crystal	symmetry	system	method	remark	result	measured
cubic perovskite BaNbO3	Pm-3m	-	SevenNet-l3i5 (machine-learned potential)	-	shear modulus (Hill average) 77.35 GPa; Young's modulus (Hill average) 201.0 GPa; elastic constant C11 306.1 GPa; elastic constant C12 97.25 GPa; elastic constant C44 63.17 GPa; Poisson's ratio (Hill average) 0.299	-
AlGaInN3	P3m1, no. 156	biaxially strained by -2.25% in the (0001) plane, cell otherwise fixed	HSE06@PBE	-	calculated band gap 1.87 eV	-
BiS2Tl	R-3m, no. 166	-	SevenNet-l3i5 (machine-learned potential)	-	volume 27.8 Å³ per atom	volume = 26.59 Å³/atom (295 K, diffraction)
CoNi3O4	Cmmm	+3% uniaxial strain along [001]	AM05	-	magnetic moment 0.87 μB per atom	-
AlN4Sc3	C2/m, no. 12	-	DFT (PBE)	-	volume 10.8 Å³ per atom	-
KNbO3	Pm-3m	-	DFT (r2SCAN)	doubtful: it includes the strain energy of another functional's geometry	formation energy -2.79 eV per atom	KNbO3 (orthorhombic perovskite, Amm2): formation enthalpy = -2.769 eV/atom (powder, 298 K, oxide melt solution calorimetry with thermochemical cycle)
Au2DyGa9Gd2	C2/m, no. 12	-	PBE+U	-	lattice constant a 11.15 Å; lattice constant b 12.43 Å; lattice constant c 4.270 Å; β of the conventional cell 112.1 °	-
AuCu3-type In3Sc	Pm-3m, no. 221	-	LAK	-	density of states within about 0.2 eV of the Fermi level 0.434 states/eV per atom	-
Ga2N5Sc3	C2/m, no. 12	-	DFT (PBE)	-	hole mass (harmonic mean over directions) 0.436 m_e	-
Y3In5N8	Cmm2	+2.4% biaxial strain in the (001) plane, other dimensions held	DFT (LDA)	-	electron effective mass 0.16 electron masses	-
HgMgSe2	Pm, no. 6	under biaxial strain of +0.5% in the (001) plane	DFT (PBEsol)	-	hole mass (harmonic mean over directions) 0.456 m_e; energy relative to the unstrained cell 0.303 meV/atom; mean in-plane stress, positive in tension 0.371 GPa	-
NaCl-type BrNa	-	-	DFT (r2SCAN)	-	volume 26.1 Å³ per atom	volume = 26.64 Å³/atom (diffraction)